Computed values

EAM (force field) gives intermetallic NiAgCu₂ in P4mm a C44 of 55.73 GPa, a Voigt-Reuss-Hill Poisson ratio ν_VRH of 0.381, a longitudinal wave speed cL in a polycrystal of 4.075 km s⁻¹, a transverse sound velocity vt of the polycrystalline aggregate of 1.785 km s⁻¹ and an elastic-constant Debye temperature TD of 253.1 K.
PET-MAD-S 1.6 (machine-learned potential) gives Al₂Hf₄CN in P-3m1 a C44 of 122.8 GPa.
DFT-PBEsol predicts that Al₄SbAs₃ in P-43m has a C44 of 46.49 GPa, a Voigt-Reuss-Hill Poisson ratio ν_VRH of 0.271, a Vickers hardness HV from an empirical formula of 5.453 GPa, a longitudinal wave speed cL in a polycrystal of 5.455 km s⁻¹, a transverse sound velocity vt of the polycrystalline aggregate of 3.058 km s⁻¹ and an elastic-constant Debye temperature TD of 349.2 K.
MACE-MPA-0+D3(BJ) (machine-learned potential) gives Lu₂InGaSe₆ (lutetium indium gallium selenide) in P-6m2 a C44 of 23.65 GPa, a Voigt-Reuss-Hill Poisson ratio ν_VRH of 0.404, a longitudinal wave speed cL in a polycrystal of 3.492 km s⁻¹, a transverse sound velocity vt of the polycrystalline aggregate of 1.402 km s⁻¹ and an elastic-constant Debye temperature TD of 159.1 K.
PET-OMAD-S+D3(BJ) (machine-learned potential) predicts that SnSi5C6 in P31m has a C44 of 132.0 GPa, a Voigt-Reuss-Hill Poisson ratio ν_VRH of 0.192, a Vickers hardness HV from an empirical formula of 23.97 GPa, a longitudinal wave speed cL in a polycrystal of 9.972 km s⁻¹, a transverse sound velocity vt of the polycrystalline aggregate of 6.155 km s⁻¹ and an elastic-constant Debye temperature TD of 910.6 K.
Measurements on V2C (phase not stated) find a Debye temperature of 490 K (calorimetric, low-temperature specific heat). PET-OMAD-S (machine-learned potential) gives V₂C (vanadium carbide) in P-3m1 a C44 of 53.63 GPa, a Voigt-Reuss-Hill Poisson ratio ν_VRH of 0.324, a longitudinal wave speed cL in a polycrystal of 7.480 km s⁻¹, a transverse sound velocity vt of the polycrystalline aggregate of 3.820 km s⁻¹ and an elastic-constant Debye temperature TD of 580.8 K.
GFN1-xTB (tight binding) predicts that 2H-AlP has a C44 of 30.64 GPa.
SevenNet-0 (machine-learned potential) gives Zr₂Ti₂VN₅ (zirconium titanium vanadium nitride) in R-3m a C44 of 121.0 GPa, a Voigt-Reuss-Hill Poisson ratio ν_VRH of 0.314, a longitudinal wave speed cL in a polycrystal of 7.506 km s⁻¹, a transverse sound velocity vt of the polycrystalline aggregate of 3.910 km s⁻¹ and an elastic-constant Debye temperature TD of 592.4 K.
Experiment gives ZrN (Fm-3m) a C44 of 138 GPa (295 K, neutron scattering), a Poisson's ratio of 0.25 and a Debye temperature of 515 K (calorimetric, heat capacity). DFT-PBEsol predicts that cubic ZrN has a C44 of 121.0 GPa, a Voigt-Reuss-Hill Poisson ratio ν_VRH of 0.253, a longitudinal wave speed cL in a polycrystal of 8.078 km s⁻¹, a transverse sound velocity vt of the polycrystalline aggregate of 4.644 km s⁻¹ and an elastic-constant Debye temperature TD of 674.4 K.
MACE-MPA-0 (machine-learned potential) gives TiWNbCo9 in P4mm a C44 of 145.1 GPa.
Experiment gives AlYO3 (Pnma) a longitudinal speed of sound of 8.13 km/s (at room temperature, from the elastic moduli and density). Experiment gives AlYO3 (perovskite structure, Pnma) a transverse speed of sound of 4.57 km/s (polycrystal). DFT-PBEsol gives cubic perovskite AlYO₃ a C44 of 153.0 GPa, a Voigt-Reuss-Hill Poisson ratio ν_VRH of 0.221, a longitudinal wave speed cL in a polycrystal of 8.694 km s⁻¹, a transverse sound velocity vt of the polycrystalline aggregate of 5.202 km s⁻¹ and an elastic-constant Debye temperature TD of 797.1 K.
MACE-MPA-0+D3(BJ) (machine-learned potential) predicts that CsReS₄ (cesium rhenium sulfide) in I4₁/amd has a C44 of 9.46 GPa, a Voigt-Reuss-Hill Poisson ratio ν_VRH of 0.315, a longitudinal wave speed cL in a polycrystal of 2.814 km s⁻¹, a transverse sound velocity vt of the polycrystalline aggregate of 1.462 km s⁻¹ and an elastic-constant Debye temperature TD of 153.5 K.